## tetragonal perovskite barium titanate, +1.6% biaxial strain in the (110) plane
r2SCAN results
remark: doubtful
cell length c: 4.148 angstrom
minimum first-shell distance around O: 1.827 angstrom
first-shell O bond distance (max.): 2.320 angstrom
measured: unstrained BaTiO3 (P4mm): a = 3.999, c = 4.022 Å (diffraction)

## tetragonal In₂Ag₂CsAs₃ in P4̄m2, +1.5% biaxial strain in the (001) plane, other dimensions held
PBEsol results
average distance from each atom to its closest neighbor: 2.801 angstrom
minimum first-shell distance around In: 2.748 angstrom
first-shell In bond distance (max.): 3.183 angstrom

## orthorhombic SnCd₂MgO₄ in Amm2, +2% uniaxial strain along [010]
r2SCAN+D3(BJ) results
hole effective mass (harmonic mean over directions): 0.749 m_0
strain energy: 1.057 meV/atom
uniaxial stress (tension positive): 1.238 GPa

## rhombohedral sodium niobate (NaNbO₃) in R3m, -0.75% biaxial strain in the (0001) plane
PBE+D3(BJ)-ATM+SOC results
cell volume per atom: 12 Å^3/atom
measured: unstrained NaNbO3 (Pbcm): volume = 11.88 Å³/atom (diffraction)